PBE0-D3(BJ)//ωB97X-D3(BJ) predicts that the gas-phase electron-impact dissociative ionization AlClBr + e⁻ → Br⁺ + AlCl + 2e⁻ (remark: not checked against measurements) has a thermochemical threshold energy at 0 K of 14.22 eV.

r2SCAN on HSE06 geometries predicts that an O_i-N_Si pair in diamond cubic Si (charge 0, spin 1/2, about C1 symmetry, nucleus: O with 2 Si at 1.62 to 1.64 Å, part of the defect, 3.65 Å from the atom with the most spin) has a quadrupole coupling eQVzz/h of ¹⁷O of -4.86 MHz and a net spin on the atom (in its Voronoi cell) of 0.008 electrons.

DFT (r2SCAN) predicts that fcc Al(111) with a H coverage of 8.1 atoms/nm², randomly deposited and annealed (mean of 2 samples, 111 Å² surface cell) has a mean Al-H bond length between added atoms and the substrate of 1.77 Å.

hybrid DFT (HSE06) gives interstitial O in non-crystalline In-Zn oxide of metal ratio In:Zn = 2:1 (at a site where it rests at charge 0 as a peroxide ion, with O bonded to Zn at 2.08 Å, In at 2.18 Å, In at 2.44 Å, and O bonded to In at 2.26 Å, In at 2.27 Å, Fermi level at the conduction band minimum, against ½O2) (remark: a learned potential made the glass; not checked against measurements, and a related check on crystals missed; one site in one model; includes a lasting rearrangement of the glass) a formation energy (charge -2) of -0.39 eV.

ωB97X-D3(BJ) gives gaseous SiI3 (name: triiodosilyl radical) a harmonic wavenumber (mode 1 of 6 in ascending order) of 70 cm-1, a harmonic wavenumber (mode 2 of 6 in ascending order) of 71 cm-1, a harmonic wavenumber (mode 3 of 6 in ascending order) of 116 cm-1, a harmonic wavenumber (mode 4 of 6 in ascending order) of 291 cm-1, a harmonic wavenumber (mode 5 of 6 in ascending order) of 431 cm-1 and a harmonic wavenumber (mode 6 of 6 in ascending order) of 431 cm-1.

PBEsol on rescaled r2SCAN geometries predicts that NiSi (space group Pnma, #62) has an energy of formation of -0.59 eV per atom. In experiments on it, the formation enthalpy is -86.3 kJ/mol.

rev-vdW-DF2 predicts that the band of the symmetric N-H stretch of weakly hydrogen-bonded NH2 bonded to Ga (6 modes per cell) on GaN(10-10) fully covered with Ga–NH2 and N–H groups (one adsorbate per top-layer Ga or N) (1.0 nm² cell) has a mean length of the stretching bonds of 1.029 Å.

a collision-limit estimate on ωB97M(2)//PBE0-D3(BJ) predicts that the gas-phase reaction WEt5 → WEt4 + Et (remark: not checked against measurements) has a log10 of an upper bound on the high-pressure rate constant in s⁻¹ (200 °C) of 1.0, a log10 of an upper bound on the high-pressure rate constant in s⁻¹ (300 °C) of 4.3 and a log10 of an upper bound on the high-pressure rate constant in s⁻¹ (400 °C) of 6.6.

r2SCAN+rVV10 predicts that polar orthorhombic (Pca21) HfO2 with Lu on 3.12% of the cation sites and Nb on 3.12% of the cation sites (stress-free, one quasi-random Hf30LuNbO64 cell, lowest unconstrained path found for polarization reversal in 32 formula units) (remark: not checked against measurements) has a switching barrier of 58.9 meV per formula unit.

transition-state theory with Eckart tunneling on PW6B95-D3(BJ)//ωB97X-D3(BJ) gives the gas-phase ligand-exchange reaction Pt(CH2CHCH2)2 + Zn(C2H5)2 → Pt(CH2CHCH2)(C2H5) + Zn(CH2CHCH2)(C2H5) (remark: not checked against measurements) a log10 of the rate constant in cm³ molecule⁻¹ s⁻¹ (100 °C, high-pressure limit) of -21.5, a log10 of the rate constant in cm³ molecule⁻¹ s⁻¹ (200 °C, high-pressure limit) of -19.9, a log10 of the rate constant in cm³ molecule⁻¹ s⁻¹ (300 °C, high-pressure limit) of -19.1 and a log10 of the rate constant in cm³ molecule⁻¹ s⁻¹ (400 °C, high-pressure limit) of -18.5.

r2SCAN+rVV10 gives the tetragonal (P42/nmc) phase of ZrO2 doped with Bi on 6.25% of cation sites, with 1.56% of the O sites vacant for charge compensation (stress-free, one quasi-random Zr30Bi2O63 cell) (remark: this method missed its lab check) an energy relative to the polar Pca21 phase of 9.8 meV per formula unit.

DD-PBE0 gives a-InGaZnO (In:Ga:Zn = 1:1:2) with one O atom replaced by Cl (remark: a learned potential made the glass; not checked against measurements; some of its traps are shallow in r2SCAN, and may ionise in a larger cell) a standard deviation over sites of the transition level (+1/-1) of 0.46 eV.